First-principles data

| compound | symmetry | system | method | remark | result | observed |
|---|---|---|---|---|---|---|
| monoclinic AsB3O6 | C2 | under uniaxial strain of +3% in the [001] direction, other dimensions fixed | HSE06@PBE | - | calculated lowest direct bandgap 6.159 eV | - |
| tetragonal AlGaP2 | P-4m2 | - | PET-OMAD-S+D3(BJ) (machine-learned potential) | - | volume per atom 19.8 A^3/atom | - |
| rhombohedral Sb | R-3m | - | PBEsol | doubtful | electronic density of states near the Fermi level (within about 0.2 eV) 0.086 states/eV per atom | - |
| VSnSe4 | - | sheet, uniaxial strain ε_xx = -1%, x ∥ shortest lattice vector | PBE | doubtful | electron spin polarization in an energy window around E_F 47.30 %; maximum spin magnetic moment on a single atom 0.822 μ_B | - |
| rhombohedral InBP2 | R3m | (0001) plane strained biaxially by -2.4% | PET-OMAD-S (machine-learned potential) | - | volume per atom 17.1 A^3/atom | - |
| B2 silver fluoride | - | (001) plane strained biaxially by +1% | PBEsol | - | energy relative to the unstrained structure 0.676 meV atom⁻¹; average in-plane stress (tensile positive) 1.113 GPa | - |
| tetragonal barium iron niobate | P4/mmm | +3% (001) biaxial strain, out-of-plane dimension fixed | PET-OMat-S (machine-learned potential) | not the ground state | energy relative to the unstrained structure 25.72 meV atom⁻¹; average in-plane stress (tensile positive) 9.065 GPa | - |
| white tin (tin) | - | (001) plane strained biaxially by +2% | PW91 | - | lowest optical phonon frequency at Γ (imaginary shown as negative) 28.19 1/cm | - |
| trigonal YIn2N3 | P-3m1 | - | optB88-vdW | doubtful | m_h* (harmonic average over directions) 0.675 mₑ | - |
| gamma-germanium telluride | - | - | r2SCAN+rVV10 | - | ΔE relative to the B1 phase -7.55 meV atom⁻¹ | - |
| trigonal SnPtS4 | P-3m1 | - | HSE06 | - | calculated lowest direct bandgap 1.987 eV | - |
| HfWB | P3m1 | - | WC | - | electronic density of states near the Fermi level (within about 0.2 eV) 0.798 states/eV per atom; average band velocity magnitude at E_F 3.294 10⁵ m/s | - |
| In2Ga3N2As3 | Imm2 | -1% uniaxial strain along [100] | PBE | - | volume per atom 20.2 A^3/atom | - |
| trigonal Sr3Hf2TaO9 | P-3m1 | - | PBE | doubtful: it includes the strain energy of another functional's geometry | E_f -3.25 eV per atom | - |
| TaW2 | Fmmm | - | PBEsol | - | electronic density of states near the Fermi level (within about 0.2 eV) 0.456 states/eV per atom; average band velocity magnitude at E_F 7.492 10⁵ m/s | - |
| hexagonal Co3Ge2 | P-6m2 | - | PET-OMat-S (machine-learned potential) | - | volume per atom 13.0 A^3/atom | - |
| rhombohedral MgZn | R-3m | at p = 5 GPa | LDA | - | volume per atom 15.9 A^3/atom | - |
| trigonal TaV2CN2 | P3m1 | at the lattice parameters of TaNb2CN2 | PBE | - | net magnetic moment μ 0.03 μB/atom | - |
| orthorhombic CuAuSn8 | C222 | - | PET-OMat-S (machine-learned potential) | - | E_f -0.04 eV per atom | - |
| trigonal CaMg2Sb2 | P-3m1 | +2.4% uniaxial strain parallel to [1-100] | PBE | doubtful | mean clamped-ion dielectric constant 10.76; static refractive index n(0) averaged over directions 3.280 | - |
| hexagonal hafnium oxide | P6_222 | - | r2SCAN | - | E − E_rutile 377.8 meV atom⁻¹ | - |
| monoclinic Y2GeSiO7 | Cm | -1% uniaxial strain parallel to [001] | r2SCAN | - | calculated lowest direct bandgap 5.186 eV | - |
| orthorhombic CuHfTiP3 | Pmm2 | - | PBEsol | - | E_f -0.79 eV per atom | - |
| monoclinic Pt2GeSi | P2_1/m | - | PBEsol | - | density 13.07 g/cc; mean nearest-neighbour distance 2.445 Å; a-axis lattice constant 5.663 Å; b lattice parameter 3.645 Å; c lattice constant 6.043 Å; conventional unit cell angle β 90.28 ° | - |
| orthorhombic GeSi3C4 | Pmm2 | at p = 1 GPa | r2SCAN+rVV10 | - | a-axis lattice constant 2.594 Å; b lattice parameter 2.843 Å; c lattice constant 12.10 Å; density 3.814 g/cc; mean nearest-neighbour distance 1.867 Å; shortest bond length from C to its first coordination sphere 1.554 Å | - |
| hcp cadmium | - | -4.5% (0001) biaxial strain, out-of-plane dimension fixed | PBEsol | without LO-TO splitting | highest Γ-point phonon frequency 111 1/cm | - |
| tetragonal Ba3MnVO7 | I4mm | - | r2SCAN | - | net magnetic moment μ 0.33 μB/atom | - |
| NbZrN2 | P-6m2 | - | PBEsol | - | volume per atom 11.1 A^3/atom | - |
| cubic lithium iodide | Fm-3m | - | SCAN | - | volume per atom 27.3 A^3/atom | volume 27.00 Å³/atom (diffraction) |
| tetragonal RbInZr2O6 | I-42m | - | MACE-MPA-0+D3(BJ) (machine-learned potential) | - | lowest optical phonon frequency at Γ (imaginary shown as negative) -133.0 1/cm | - |
| orthorhombic Ti2WGe6 | C222 | (001) plane strained biaxially by -1.5% | PBEsol | - | calculated VBM–CBM gap 0.00 eV | - |
| trigonal AgTlSe2 | P3m1 | - | PBEsol | doubtful: the k-mesh, or the interpolation on it, may be too coarse | electronic density of states near the Fermi level (within about 0.2 eV) 0.270 states/eV per atom; average band velocity magnitude at E_F 2.617 10⁵ m/s | - |